DFT results

Q: What does PET-OMat-S (machine-learned potential) give for fcc La (Fm-3m)?
A: The volume is 36.6 Å3/atom.
In the lab, La (Fm-3m) shows a volume of 37.13 Å³/atom (diffraction).

Task: estimate the RPBE result for SrHg (Pm-3m).
Answer: density of states within about 0.2 eV of the Fermi energy 0.596 states/eV per atom

Task: estimate the PBE result for the TlBiSe$_{2}$(11-20) surface (R-3m) (thickness t = 4.3 Å).
Answer: mean nearest-neighbor separation 2.820 Å, separation of the film's two opposite outermost atomic planes 2.425 Å and shortest interatomic distance d$_{min}$ 2.694 Å

Q: What does SevenNet-l3i5 (machine-learned potential) give for the KLaTi$_{2}$O$_{6}$(100) surface (I-42m) (thickness t = 5.5 Å)?
A: The specific surface energy is 0.59 J/m^2.

Q: What does r2SCAN give for the (100) surface of Cd3Hg2SeTe4 (I-4m2) (7.0 Å film)?
A: The ionisation energy is 5.34 eV.

Q: What does PBE+D3(BJ) give for an isolated sheet of InTe (R3m) (2 monolayers)?
A: The conduction band minimum below the vacuum level is 4.02 eV.

Q: What does HSE06@PBE give for an isolated sheet of BiAsSe$_{2}$Te (R3m) (2 monolayers)?
A: The computed E$_{g}$ is 0.92 eV.

Q: What does PBEsol give for the Y$_{\mathrm{Sc}}$ defect in NiAs-type ScTe (doped at 1 in 18, biaxially strained by +1% in the (0001) plane)?
A: The substitution energy is -0.22 eV.

Task: estimate the PBE0@PBE result for the (0001) surface of α-quartz BeF2 (P3121) (7.0 Å film).
Answer: conduction band minimum below the vacuum level 1.74 eV

Q: What does PBE+D3(BJ) give for the Vac$_{\mathrm{Se}}^{×}$ defect (site 1 of 3) in TiSn$_{2}$Se$_{6}$ (P-3m1) (vs. pure elements, 36 atoms/cell) (remark: doubtful: the cells may differ in a second way, such as a distortion that only some of them made, so their differences needn't come from the stated change)?
A: The formation enthalpy is 1.27 eV.

Q: What does LDA give for the H$_{\mathrm{i}}^{×}$ defect in CrSi (P2$_{1}$3) (supercell size: 32 atoms, chemical potential limit: Cr-rich) (remark: doubtful: it includes the strain energy of another functional's geometry)?
A: The formation enthalpy is -0.36 eV.

Q: What does PBE0@PBE give for the BaNCSCl(010) surface (P2$_{1}$/m) (thickness t = 9.2 Å)?
A: The computed E$_{g}$ is 5.95 eV.